Calculated properties

wurtzite ZnS, starting from the wurtzite structure; DFT (PBE); ΔE relative to P63mc: 1.36 meV atom⁻¹
orthorhombic tridymite (SiO₂) (space group C222₁), ε = +2.4% along [100], all other strain components zero; DFT (PBE); lowest optical phonon frequency at Γ (imaginary shown as negative): 27.85 cm-1; ε_∞ (isotropic average): 2.163; long-wavelength refractive index n_∞ averaged over polarisation directions: 1.471; vs observed: unstrained SiO2 (amorphous): electronic permittivity = 2.25, refractive index = 1.46 (glass)
ordered In₀.₅Sc₀.₅N (space group Cm); DFT (PBEsol); incompressibility: 136 GPa
CaYScO4 (space group I4mm); MACE-MPA-0 (machine-learned potential); lowest optical phonon frequency at Γ (imaginary shown as negative): -145.5 cm-1
NiAs-type CrSb (space group P6₃/mmc), under an applied pressure of 5 GPa; DFT-LDA; calculated VBM–CBM gap: 0.0 eV; vs observed: CrSb (P63/mmc) at ambient pressure: band gap = 0 eV (metallic, no gap)
Na2V2O5F2 (space group C2/c); PBE+U; ΔE_f: -2.5 eV/atom
SnSi7 (space group R3m), on the lattice of GeSi7; DFT-LDA; N(E) within ~0.2 eV of E_F: 0.083 states/eV per atom
NbTaO₅ (space group I4mm); DFT-LDA; calculated VBM–CBM gap: 1.2 eV